Simulation summary

Q: What does DFT (PBEsol) give for ordered Hf$_{0.5}$Zr$_{0.5}$O$_{2}$ (Cmmm, no. 65) (+1.5% (001) biaxial strain)?
A: The directionally averaged hole effective mass (harmonic mean) is 2.194 m0.

Task: estimate the DFT-LDA result for WZrO$_{5}$ (I4mm, no. 107) (remark: doubtful).
Answer: directionally averaged hole effective mass (harmonic mean) 1.538 m0

Q: What does AM05 give for ordered Mg$_{0.5}$Zn$_{0.5}$O (P3m1, no. 156)?
A: The directionally averaged hole effective mass (harmonic mean) is 0.851 m0.

Q: What does DFT (PBE) give for ordered CaCd$_{0.5}$Zn$_{0.5}$O$_{2}$ (Cm, no. 8)?
A: The directionally averaged hole effective mass (harmonic mean) is 1.020 m0.

Q: What does DFT-LDA give for ordered Cd$_{0.6}$Zn$_{0.4}$S$_{0.6}$Se$_{0.4}$ (R3m, no. 160)?
A: The directionally averaged hole effective mass (harmonic mean) is 0.246 m0.

Task: estimate the DFT (PBEsol) result for ordered Hf$_{0.25}$Zr$_{0.5}$Ti$_{0.25}$O$_{2}$ (I$\bar{4}$2m, no. 121) (under uniaxial strain of +3% in the [100] direction, other dimensions fixed).
Answer: directionally averaged hole effective mass (harmonic mean) 1.656 m0, E$_{strain}$ 11.42 meV per atom and uniaxial stress (tension positive) 11.45 GPa

Q: What does GLLB-SC give for ordered W$_{0.75}$Mo$_{0.25}$Se$_{1.5}$Te$_{0.5}$ (P3m1, no. 156) (-0.75% (0001) biaxial strain)?
A: The directionally averaged hole effective mass (harmonic mean) is 1.100 m0.

Task: estimate the DFT (PBEsol) result for Al$_{3}$La$_{3}$N$_{2}$O$_{6}$ (Cm, no. 8) (uniaxial strain ∥ [010]: +1.5%).
Answer: directionally averaged hole effective mass (harmonic mean) 3.648 m0, E$_{strain}$ 1.623 meV per atom and uniaxial stress (tension positive) 2.421 GPa

Task: estimate the DFT (PBEsol) result for Rb6BiAs (P4/mmm) (at 6 GPa) (remark: doubtful).
Answer: directionally averaged hole effective mass (harmonic mean) 0.762 m0

Task: estimate the DFT (PBEsol) result for YLaSiGeO7 (P1) (+2.4% biaxial strain in the (010) plane).
Answer: directionally averaged hole effective mass (harmonic mean) 2.662 m0, E$_{strain}$ 8.377 meV per atom and average in-plane stress (tensile positive) 3.893 GPa

Task: estimate the DFT (PBE) result for a 2D sheet of TlI (+0.5% in-plane biaxial strain).
Answer: directionally averaged hole effective mass (harmonic mean) 0.358 m0, E$_{strain}$ 0.246 meV per atom and mean in-plane 2D stress (positive = tensile) 0.129 N/m

Q: What does optB86b-vdW give for BiAlScLaO$_{6}$ (Pm, no. 6)?
A: The directionally averaged hole effective mass (harmonic mean) is 2.461 m0.

Task: estimate the WC result for vacancy-ordered double perovskite PtCs$_{2}$Cl$_{6}$.
Answer: directionally averaged hole effective mass (harmonic mean) 3.357 m0

Task: estimate the GFN1-xTB (tight binding) result for GeSi$_{2}$N$_{4}$ (Pm, no. 6).
Answer: directionally averaged hole effective mass (harmonic mean) 1.956 m0

Task: estimate the r2SCAN meta-GGA result for ordered Sn$_{0.5}$Si$_{0.5}$O$_{2}$ (P2, no. 3) (remark: doubtful).
Answer: directionally averaged hole effective mass (harmonic mean) 5.109 m0

Task: estimate the DFT (PBE) result for rock-salt LiBr (Fm-3m).
Answer: directionally averaged hole effective mass (harmonic mean) 1.070 m0

Q: What does r2SCAN meta-GGA give for ordered Zr$_{0.25}$Ti$_{0.75}$O$_{2}$ (P$\bar{4}$m2, no. 115) (remark: doubtful)?
A: The directionally averaged hole effective mass (harmonic mean) is 1.869 m0.

Task: estimate the DFT (PBE) result for ordered ZnTe$_{0.5}$Se$_{0.5}$ (P3m1, no. 156).
Answer: directionally averaged hole effective mass (harmonic mean) 0.203 m0

Task: estimate the WC result for a 2D sheet of MoSe$_{2}$ (+2.25% in-plane biaxial strain).
Answer: directionally averaged hole effective mass (harmonic mean) 2.341 m0

Q: What does GLLB-SC give for ordered SnS$_{1.25}$Se$_{0.75}$ (P3m1, no. 156)?
A: The directionally averaged hole effective mass (harmonic mean) is 0.621 m0.

Task: estimate the rev-vdW-DF2 result for ScGaO$_{3}$ (Cm, no. 8) (+5.4% [001]/[010] shear strain) (remark: doubtful).
Answer: directionally averaged hole effective mass (harmonic mean) 2.014 m0

Task: estimate the DFT-LDA result for alpha-GeS (uniaxial strain ∥ [001]: -1%) (remark: doubtful: the k-points may have missed a band edge, or a crossing of bands).
Answer: directionally averaged hole effective mass (harmonic mean) 0.363 m0
In the lab, unstrained GeS (orthorhombic layered, Pnma) shows a hole mass of 2.44 m_e (along c, 77 K, ARPES).

Task: estimate the DFT (PBEsol) result for RbLaHf2S6 (P4/mmm).
Answer: directionally averaged hole effective mass (harmonic mean) 0.676 m0

Task: estimate the AM05 result for Zn4S3Te (Cm) (remark: doubtful).
Answer: directionally averaged hole effective mass (harmonic mean) 0.336 m0

Task: estimate the DFT (PBEsol) result for Al$_{2}$BiLaO$_{6}$ (R32, no. 155) (+2.25% [1$\bar{1}$00]/[0001] shear strain) (remark: doubtful: the cells may differ in a second way, such as a distortion that only some of them made, so their differences needn't come from the stated change).
Answer: directionally averaged hole effective mass (harmonic mean) 1.462 m0, E$_{strain}$ 0.573 meV per atom and τ$_{shear}$ 1.828 GPa

Task: estimate the DFT-LDA result for ScGe$_{2}$SbTe$_{5}$ (P3m1, no. 156).
Answer: directionally averaged hole effective mass (harmonic mean) 0.141 m0

Task: estimate the DFT (PBE) result for RbCl (Pm-3m) (+0.5% biaxial strain in the (110) plane) (remark: doubtful).
Answer: directionally averaged hole effective mass (harmonic mean) 1.457 m0

Q: What does DFT-LDA give for h-BN (under uniaxial strain of -3% in the [11$\bar{2}$0] direction, other dimensions fixed) (remark: doubtful)?
A: The directionally averaged hole effective mass (harmonic mean) is 0.910 m0.

Task: estimate the GLLB-SC result for ordered MoSe$_{0.75}$Te$_{1.25}$ (Pm, no. 6) (-2% (001) biaxial strain) (remark: doubtful).
Answer: directionally averaged hole effective mass (harmonic mean) 0.806 m0

Task: estimate the mBJ result for NbAlPb$_{2}$O$_{6}$ (Pmm2, no. 25).
Answer: directionally averaged hole effective mass (harmonic mean) 0.597 m0

Task: estimate the DFT (PBEsol) result for ordered Ta$_{0.5}$Nb$_{0.5}$SbO$_{5}$ (Pm, no. 6) (-2.4% (001) biaxial strain) (remark: doubtful).
Answer: directionally averaged hole effective mass (harmonic mean) 2.180 m0

Task: estimate the DFT (PBEsol) result for Y2TaNbO8 (C2) (+2% biaxial strain in the (001) plane, other dimensions held).
Answer: directionally averaged hole effective mass (harmonic mean) 1.786 m0, E$_{strain}$ 9.080 meV per atom and average in-plane stress (tensile positive) 6.069 GPa